DFT results

Q: What does PET-OMat-S (machine-learned potential) give for HfIr$_2$ (Fd$\bar{3}$m, #227)?
A: The bulk elastic modulus is 249 GPa.

Q: What does PBE give for CoSe (cobalt monoselenide) (Fm$\bar{3}$m, #225) (3 GPa)?
A: The bulk elastic modulus is 139 GPa.

Task: estimate the MACE-MPA-0 (machine-learned potential) result for RuNiAgAl2 (I4mm).
Answer: bulk elastic modulus 104 GPa

Task: estimate the PET-OMat-S (machine-learned potential) result for Pd6Li6Zn2SnGe (Fmm2).
Answer: bulk elastic modulus 83 GPa

Task: estimate the PBE result for Sn$_2$CGe (P$\bar{4}$m2, #115).
Answer: bulk elastic modulus 65 GPa

Q: What does PBE give for face-centered cubic nickel?
A: The bulk elastic modulus is 198 GPa.
Measurements on it find a bulk modulus of 188 GPa (fcc, 0 K).

Q: What does SevenNet-0+D3(BJ) (machine-learned potential) give for K$_2$PdF$_6$ (potassium hexafluoropalladate(IV)) (Fm$\bar{3}$m, #225)?
A: The bulk elastic modulus is 26 GPa.

Q: What does PET-OMat-S (machine-learned potential) give for Al$_2$PBi (R3m, #160) (at the lattice parameters of Al$_2$PSb)?
A: The bulk elastic modulus is 64 GPa.

Q: What does LDA give for YTe (P-6m2)?
A: The bulk elastic modulus is 72 GPa.
Measurements on YTe (Fm-3m) find a bulk modulus of 67 GPa (powder, high-pressure energy-dispersive XRD).

Q: What does PBEsol give for NbW (Pm$\bar{3}$m, #221)?
A: The bulk elastic modulus is 251 GPa.

Q: What does PBE give for MgMnO3 (R-3) (remark: not the ground state)?
A: The bulk elastic modulus is 166 GPa.

Q: What does PET-OMat-S (machine-learned potential) give for Ga3PAs2 (P3m1)?
A: The bulk elastic modulus is 64 GPa.

Q: What does PET-OMAD-S (machine-learned potential) give for In4GaBP6 (Cm)?
A: The bulk elastic modulus is 74 GPa.

Task: estimate the PET-OMat-S (machine-learned potential) result for Hg$_2$Re$_2$O$_7$ (Fd$\bar{3}$m, #227).
Answer: bulk elastic modulus 173 GPa

Q: What does PBE give for AlPb$_2$TaO$_6$ (Amm2, #38)?
A: The bulk elastic modulus is 144 GPa.

Task: estimate the PBE result for SiO$_2$ (silicon dioxide) (R32, #155).
Answer: bulk elastic modulus 65 GPa
As measured, SiO2 (amorphous, fused silica) has a bulk modulus of 38 GPa.

Q: What does PET-MAD-S 1.6 (machine-learned potential) give for TaSi$_2$C$_3$ (P3m1, #156)?
A: The bulk elastic modulus is 209 GPa.

Q: What does r2SCAN give for SnHfO$_4$ (P$\bar{4}$2$_1$m, #113) (remark: doubtful: two programs disagree under PBEsol)?
A: The bulk elastic modulus is 221 GPa.

Task: estimate the PET-OMat-S+D3(BJ) (machine-learned potential) result for wurtzite aluminium nitride.
Answer: bulk elastic modulus 196 GPa
When AlN (P63mc) is measured, the bulk modulus is 210 GPa (wurtzite, derived from measured elastic constants).

Task: estimate the rVV10 result for alpha-GeSe (Pnma).
Answer: bulk elastic modulus 29 GPa
Experimentally, it has a bulk modulus of 37.9 GPa.

Q: What does MACE-MPA-0 (machine-learned potential) give for ordered Sc$_{0.5}$In$_{0.5}$N (Pmn2$_1$, #31)?
A: The bulk elastic modulus is 121 GPa.

Q: What does PBE give for CsPbIF$_2$ (P4/mmm, #123)?
A: The bulk elastic modulus is 25 GPa.

Task: estimate the PBEsol result for TiSnSi8C10 (R3m).
Answer: bulk elastic modulus 203 GPa

Q: What does PBEsol give for NbP (niobium monophosphide) (P$\bar{6}$m2, #187)?
A: The bulk elastic modulus is 200 GPa.
In the lab, NbP (I41md) shows a bulk modulus of 207 GPa (synchrotron XRD in a diamond anvil cell).